DFT results

Calculations on 1T-chromium ditelluride with r2SCAN (remark: the magnetic order is undecided) yield a net magnetic moment μ of 0.86 μ_B/atom. Experimentally, it has a saturation moment per atom of 0.5667 μB.